Simulation summary

crystal, space group, case, theory, remark, result, experimental value
potassium cadmium chloride K3Cd2Cl7, "I4/mmm, #139", -, PET-OMat-S (machine-learned potential), without LO-TO splitting, highest zone-center phonon 239 cm⁻¹, -
Ga4AlSbAs4, I-4m2, -, SevenNet-l3i5 (machine-learned potential), -, elastic constant C44 33.46 GPa; Poisson's ratio (Hill average) 0.294; Vickers hardness (empirical estimate) 4.137 GPa; longitudinal speed of sound in a polycrystal 4.403 km/s; transverse speed of sound in a polycrystal 2.376 km/s; elastic Debye temperature 270.5 K, -
gold silver antimonide Au3AgSb, "P2/m, #10", -, GGA-PBEsol, -, formation energy 0.04 eV per atom, -
Ru4SiGe, "P-6m2, #187", -, PET-OMat-S (machine-learned potential), -, lowest optical phonon at the zone centre (negative if imaginary) -128.8 cm⁻¹, -
sodium molybdenum oxide Na2MoO3, "C2/m, #12", -, optB86b-vdW, doubtful: it includes the strain energy of another functional's geometry, formation energy -1.97 eV per atom, -
MgPd2In, Fm-3m, -, GGA-PBE, without LO-TO splitting, highest zone-center phonon 235 cm⁻¹, -
MgNiO2, P-3m1, -, GGA-PBE, doubtful, energy relative to the P3m1 order 38.05 meV/atom, -
TaGa3, I4/mmm, at 9 GPa, GGA-PBEsol, -, volume 14.6 Å³ per atom, TaGa3 (I4/mmm) at ambient pressure: volume 16.05 Å³/atom (diffraction)